compound & space group & system & method & remark & ω_max(Γ) [cm-1] & experiment \\
\hline
HKSe & I4mm & - & rev-vdW-DF2 & without LO-TO splitting & 2318 & - \\
Bi2GeO5 & Cmc21 & under biaxial strain of +1.5% in the (100) plane & DFT-r2SCAN & without LO-TO splitting & 860 & - \\
CdGa2S4 (cadmium thiogallate) & P-42m & - & DFT-r2SCAN & without LO-TO splitting & 349 & CdGa2S4 (I-4): highest zone-centre phonon = 363 cm⁻¹ (single crystal, room-temperature Raman) \\
Hf3TiPd2 & P4mm & -2.4% biaxial strain in the (001) plane, other dimensions held & DFT-PBEsol & without LO-TO splitting & 278 & - \\
AlBiS6Sb2 & R3m & - & rVV10 & without LO-TO splitting & 336 & - \\
TaPd2 & Immm & - & DFT-PBEsol & without LO-TO splitting & 208 & - \\
Cu3Ga2O6Sc & P-3m1 & - & PET-MAD-S 1.6 (machine-learned potential) & without LO-TO splitting & 749 & - \\
AuCdCs2I & P4/nmm & at 6 gigapascals & DFT-HSE06 & without LO-TO splitting & 126 & - \\
AsCl4Sb3Te4 & Cm & - & PET-MAD-S 1.6+D3(BJ) (machine-learned potential) & without LO-TO splitting & 244 & - \\
CdZnTe2 & P-4m2 & - & Stillinger-Weber (force field) & without LO-TO splitting & 268 & - \\
GeLi2Se3 & Imm2 & under biaxial strain of +2% in the (001) plane & PBEsol+D3 & without LO-TO splitting & 399 & - \\
CSbTa2 & P63/mmc & - & DFT-r2SCAN & without LO-TO splitting & 611 & - \\